Calculated properties

PBE0@PBE run on GaInPAs in Pmm2, #25 finished: calculated band gap = 1.6 eV
PBE run on HgMn2Te3 in Imm2, #44 (remark: not the ground state) finished: energy of formation = -0.1 eV per atom
PBE+D3(BJ) run on zirconium trisulphide in P2_1/m, #11 finished: shear modulus (Hill average) = 25.85 GPa, Young's modulus (Hill average) = 64.70 GPa, Poisson's ratio (Hill average) = 0.251
PBE run on vacancy-ordered double perovskite rubidium hexachlorotellurate(IV) finished: calculated band gap = 2.6 eV [experiment: optical gap = 2.38 eV (300 K, diffuse reflectance)]
PBE+D3(BJ) run on CdI2-type hafnium(IV) sulfide, +2% [1-100] uniaxial strain finished: static permittivity = 30 [experiment: unstrained HfS2 (P-3m1): static permittivity = 23.1 (in the basal plane, infrared reflectivity)]
PBEsol run on Sn3SSeTe in P3m1 finished: shear modulus (Hill average) = 31.55 GPa, Young's modulus (Hill average) = 79.40 GPa, elastic constant C11 = 96.69 GPa, elastic constant C12 = 29.62 GPa, elastic constant C13 = 41.59 GPa, elastic constant C33 = 75.04 GPa
PBEsol run on thallium gallium ditelluride in I4/mcm, #140 finished: bulk modulus = 29 GPa
r²SCAN run on lead metaantimonate in R-3m, #166, 4.5 GPa finished: hole mass (harmonic mean over directions) = 3.543 m_e
PBEsol run on MoW3O12 in P4/mmm, #123, +1% (001) biaxial strain finished: energy relative to the unstrained cell = 4.956 meV/atom, mean in-plane stress, positive in tension = 6.370 GPa
PBEsol run on Ag3In4Sn in Pm, +2% uniaxial strain along [001], other dimensions held finished: density of states within about 0.2 eV of the Fermi level = 0.371 states/eV per atom, energy relative to the unstrained cell = 1.697 meV/atom, uniaxial stress, positive in tension = 1.211 GPa
PBE run on platinum monosilicide in Pmmn, #59, 8 GPa finished: density of states within about 0.2 eV of the Fermi level = 0.126 states/eV per atom
PBE+D3(BJ) run on 1T-nickel ditelluride, -0.75% (10-10) biaxial strain finished: volume = 22 Å³ per atom [experiment: unstrained NiTe2 (P-3m1): volume = 22.94 Å³/atom (diffraction)]
PBEsol run on LaSc5GaN7 in Cm finished: density = 5.231 g/cm³, mean distance to the nearest neighbour = 2.149 Å, lattice constant a = 10.62 Å, lattice constant b = 3.177 Å, lattice constant c = 10.11 Å, β of the conventional cell = 98.14 °
MS2 run on In3P2As in I-4m2, #119 (remark: doubtful: it includes the strain energy of another functional's geometry) finished: energy of formation = -0.2 eV per atom
PBEsol run on GaSc2N3 in P4/mmm, #123 finished: elastic constant C33 = 373.7 GPa, elastic constant C44 = 158.0 GPa, Poisson's ratio (Hill average) = 0.214, longitudinal speed of sound in a polycrystal = 8.840 km/s, transverse speed of sound in a polycrystal = 5.332 km/s, elastic Debye temperature = 797.3 K
PBE run on CoRh in P-3m1, #164, -1% [11-20] uniaxial strain finished: lattice constant a = 2.653 Å, lattice constant c = 8.407 Å, density = 10.56 g/cm³, mean distance to the nearest neighbour = 2.522 Å, shortest distance from Rh to its first shell of neighbours = 2.587 Å, longest distance from Rh to its first shell of neighbours = 2.765 Å